{"formula": "CsRbNiC2", "sg": "P-6m2", "xc": "HISS+SOC", "compression modulus [GPa]": 32}
{"formula": "HgSbTe2", "sg": "Amm2", "xc": "PET-MAD-S 1.6 (machine-learned potential)", "heat of formation [eV atom⁻¹]": -0.03}
{"formula": "CuSb3Sn2", "sg": "Cm", "case": "(001) plane strained biaxially by +1%, remaining dimensions unchanged", "xc": "vdW-DF", "density of states within about 0.4 eV of the Fermi energy [states/eV per atom]": 0.229}
{"formula": "AlC2Cr2Ti", "sg": "P6_3/mmc", "case": "under +3.38% shear between [11-20] and [0001]", "xc": "PET-OMat-S (machine-learned potential)", "ΔE vs. the undeformed cell [meV atom⁻¹]": 5.010, "shear stress τ [GPa]": 4.367}
{"formula": "C13H10N4O5", "sg": "C2", "experimental value": "volume = 9.89 Å³/atom (120 K, diffraction)", "xc": "HSE06+D3", "cell volume per atom [Å^3/atom]": 9.8}
{"formula": "Mg2ZnO3", "sg": "I4/mmm", "case": "+0.5% biaxial strain in the (100) plane", "xc": "DFT-LDA", "calculated Eg (direct) [eV]": 3.340}
{"formula": "CaCoNiSi2", "sg": "P42/mmc", "xc": "DFT (r2SCAN)", "density of states within about 0.4 eV of the Fermi energy [states/eV per atom]": 0.613, "total-energy difference E − E(ordered I-4m2) [meV atom⁻¹]": -1.392}
{"formula": "alpha-O2Te", "xc": "hybrid DFT (HSE06)", "remark": "doubtful: two programs disagree under PBEsol", "average nearest-neighbor distance ⟨dNN⟩ [angstrom]": 1.870, "d_min(O–first shell) [angstrom]": 1.870}
{"formula": "MnSe4Si", "sg": "C2/m", "xc": "hybrid DFT (HSE06)", "net spin moment [μ_B/atom]": 0.50}
{"formula": "C7H12Cl6N6O6", "sg": "C2", "case": "at 1 gigapascals", "xc": "rVV10", "lowest zone-center optical phonon frequency (negative if imaginary) [cm^-1]": 51.24}
{"formula": "CrNb5", "sg": "Cmmm", "xc": "DFT (r2SCAN)", "lattice parameter a [angstrom]": 4.705, "b [angstrom]": 13.33, "lattice constant c [angstrom]": 3.236, "ρ [g/cm^3]": 8.453, "average nearest-neighbor distance ⟨dNN⟩ [angstrom]": 2.683, "d_min(Nb–first shell) [angstrom]": 2.631}
{"formula": "Ag3CrTe4", "sg": "P-42m", "xc": "DFT (PBEsol)", "calculated energy band gap [eV]": 0.00}
{"formula": "TiRu3", "sg": "Pm-3m", "xc": "hybrid DFT (HSE06)", "remark": "doubtful", "polycrystalline shear modulus in the Voigt-Reuss-Hill approximation [GPa]": 129.2, "Poisson's ratio νH in the Hill approximation": 0.302, "longitudinal wave velocity of the polycrystalline aggregate [km s⁻¹]": 6.552, "speed of sound (shear waves, polycrystal) [km s⁻¹]": 3.492, "Debye temperature from elastic constants [K]": 484.7}
{"formula": "Cd3Zn2Se3Te2", "sg": "Cm", "case": "-2.25% uniaxial strain along [100]", "xc": "vdW-DF-cx", "hole conductivity effective mass (directional harmonic mean) [m_e]": 0.429}
{"formula": "AsB4N2P", "sg": "Pmm2", "xc": "r2SCAN+D3(BJ)", "onset energy of strong light absorption (abs. coeff. 10/μm) [eV]": 1.782, "reflectance at 589 nm [%]": 30.93, "refractive index n (λ = 589 nm)": 3.174, "extinction coefficient at 589 nm": 0.979, "refractive index n (λ = 193 nm)": 2.208, "extinction coefficient at 193 nm": 0.655}
{"formula": "IrLiS2", "sg": "P-3m1", "xc": "DFT (PBEsol)", "elastic tensor component C13 [GPa]": 38.78, "elastic tensor component C33 [GPa]": 89.05, "elastic tensor component C44 [GPa]": 31.67, "Poisson's ratio νH in the Hill approximation": 0.261, "longitudinal wave velocity of the polycrystalline aggregate [km s⁻¹]": 4.481, "speed of sound (shear waves, polycrystal) [km s⁻¹]": 2.548}